Computed values

TiWO5 [Pmn21], (100) surface, 3.8 Å film; DFT-r2SCAN; electron affinity 4.12 eV
Hf₃Pb₃N₈ [Imm2, #44], O_N defect (site 4 of 4), 1 in 16; DFT-r2SCAN; computed E_LUMO − E_HOMO 0.000 eV
SnTiPbBaO₆ [F-43m, #216]; MS2; formation enthalpy -2.47 eV/atom
MnSiSb₂ [P3m1, #156]; MACE-MPA-0 (machine-learned potential) (remark: doubtful: it relaxed to a cell whose proportions differ from the given one's by over 8%); V/N 29.0 Å³ per atom
Ag2Cu2Al [I4mm]; DFT-PBEsol; bulk modulus K 129 GPa
LiZn, (111) film, about 11 Å thick, with Cu for the outermost Li; DFT-PBE; electronic DOS in a window of about ±0.2 eV centered on the Fermi energy 0.379 states/eV per atom
ordered LiTa₀.₅Nb₀.₅O₃ [R3, #146], Hg_Li defect (site 1 of 2), 1 in 8; DFT-PBE; a-axis lattice constant 5.292 Å; c-axis length 13.95 Å; average bond length at the dopant site (6 nearest neighbors) 2.516 Å; relative change in volume per atom 3.943 %
CuV2O6 [P-1], neutral O vacancy (site 3 of 3), 36-atom cell; r2SCAN+D3(BJ)-ATM; net μ_spin per cell 2 μB; largest local magnetic moment (spin contribution) 0.474 μB
ordered In₀.₅Ga₀.₅O [R3m, #160]; HSE06@PBE; computed minimum direct band gap 0.589 eV
Zr₃N₂ [R-3c, #167], (0001) face, 10.5 Å film; DFT (LDA) (remark: doubtful: it includes the strain energy of another functional's geometry); surface energy σ 2.77 J/m2
NbTi₃ZrN₅ [I4mm, #107]; rev-vdW-DF2; electronic DOS in a window of about ±0.4 eV centered on the Fermi energy 0.414 states/eV per atom
B1 lanthanum phosphide, (001) face, 15.1 Å film; DFT-PBE; mean nearest-neighbor separation 2.967 Å; film thickness measured between the outermost atomic centers 12.00 Å; minimum distance between any two atoms 2.929 Å
calcite calcium carbonate, V_Ca⁰ defect, 40-atom cell; WC; net μ_spin per cell 1.998 μB; largest local magnetic moment (spin contribution) 0.145 μB
fcc nickel, (001) face, 6.9 Å film; PET-OMat-S (machine-learned potential); surface energy σ 2.45 J/m2 [measured: Ni (Fm-3m): mean surface energy 2.28 J/m² (solid-vapor surface)]
Al₃ZnC₃ [R3m, #160]; DFT-PBEsol (remark: doubtful); electronic DOS in a window of about ±0.4 eV centered on the Fermi energy 0.385 states/eV per atom
CdCaSi₂O₆ [C2/c, #15]; DFT (LDA); V/N 11.7 Å³ per atom
K5AuPAs [P63mc], neutral Au-on-P antisite, 32-atom cell, from the pure elements; DFT (LDA); defect formation energy 1.51 eV
BeLiP [P4/nmm, #129]; DFT-PBE; V/N 13.0 Å³ per atom [measured: volume 13.15 Å³/atom (diffraction)]
ordered AlAs₀.₈₇₅Sb₀.₁₂₅ [Pm, #6], Hᵢ⁰ defect, 32-atom cell; DFT-PBEsol (remark: doubtful); net μ_spin per cell 0.266 μB; largest local magnetic moment (spin contribution) 0.045 μB
As₂SSe₂ [Cm, #8], 2D form, 2 layers; DFT (LDA); computed minimum direct band gap 0.879 eV
ordered Hf₀.₅Ti₀.₅ [C2/m, #12]; r2SCAN+rVV10 (remark: doubtful: it includes the strain energy of another functional's geometry); formation enthalpy 0.04 eV/atom
AlN [Fm-3m], (001) surface, 16.2 Å film; DFT (LDA); computed minimum direct band gap 3.527 eV [measured: AlN (F-43m): smallest direct gap 5.93 eV (film, spectroscopic ellipsometry)]
GaInS₃ [R3c, #161]; DFT-PBEsol; a-axis lattice constant 6.356 Å; c-axis length 17.01 Å
rock-salt LiCl [Fm-3m], (110) surface, 3.6 Å film; SevenNet-0 (machine-learned potential); surface energy σ 0.23 J/m2
A15 GaNb₃; DFT-PBEsol (remark: doubtful: it includes the strain energy of another functional's geometry); formation enthalpy -0.21 eV/atom
Mg2GeSiN4 [P21], Sb substituting for Si, 1 in 4; DFT (LDA) (remark: doubtful: it includes the strain energy of another functional's geometry); ΔE_sub 6.30 eV
3R-molybdenum disulfide, 2D form, 2 layers; DFT-PBE; computed electronic band gap 1.18 eV
calcium molybdate, thin film exposing the (001) face, about 8 Å thick; HSE06@PBE; computed electronic band gap 5.22 eV
R-Nb2O5 [C2/m], (100) surface, 13.0 Å film; DFT-PBE; IP 5.82 eV [measured: Nb2O5 (phase not stated): ionisation energy 7.79 eV]
L12 PtFe₃, (111) face, 6.4 Å film; DFT-PBE; work function 4.58 eV
CdI2-type iron(II) bromide [P-3m1, #164], 2D form, 1 layer; DFT (LDA); work function 5.39 eV
ordered Ge₀.₅SiSn₀.₅C [Cm, #8], (010) face, 5.1 Å film; DFT-PBEsol; surface energy σ 1.49 J/m2